Simulation summary

GGA-PBEsol predicts that L12 ScAl3 in Pm-3m, no. 221 has a lattice parameter along the a axis of 4.072 Å, a D_calc of 3.097 g/cm^3, a nearest-neighbor distance averaged over all atoms of 2.879 Å, a minimum distance from Al to its nearest neighbors of 2.879 Å and a longest center-to-vertex distance in the Al coordination polyhedron of 2.879 Å. In the lab, it shows a = 4.106 Å (L12) and a density of 3.032 g/cm³ (X-ray density).
r²SCAN predicts that NbTa2C3 in I4/mmm, no. 139 (in the ZrTa2C3 lattice) has a near-Fermi-level density of states (DOS, window half-width ≈ 0.2 eV) of 0.284 states/eV per atom, an unscreened plasma energy averaged over polarisation directions of 6.849 eV, an ω_p (basal plane) of 7.841 eV, a Drude ħω_p (c-axis component) of 4.213 eV, a direction-averaged ρλ of 9.136 10⁻¹⁶ Ω m² and an ab-plane ρ × λ of 7.073 10⁻¹⁶ Ω m².
LDA (VWN) predicts that NiB in Cmcm has a near-Fermi-level density of states (DOS, window half-width ≈ 0.2 eV) of 0.284 states/eV per atom and a mean Fermi speed of 4.546 10⁵ m/s.
GGA-PBE predicts that B1 RbBr has a Poisson's ratio (Voigt–Reuss–Hill average) of 0.274, an isotropic aggregate V_P of 2.529 km s⁻¹, an aggregate shear-wave velocity V_S of 1.411 km s⁻¹ and a Debye temperature derived from elastic moduli of 133.2 K. Experimentally, it has a Poisson's ratio of 0.301 (rock salt, single crystal, 300 K, Hill average of measured single-crystal constants, ultrasonic pulse), a longitudinal speed of sound of 2.59 km/s (at 298 K), a transverse speed of sound of 1.387 km/s (rock salt, single crystal, 295 K, Hill average of single-crystal constants, ultrasonic pulse) and a Debye temperature of 132 K (calorimetric, from specific heat between half and 1.5 times theta).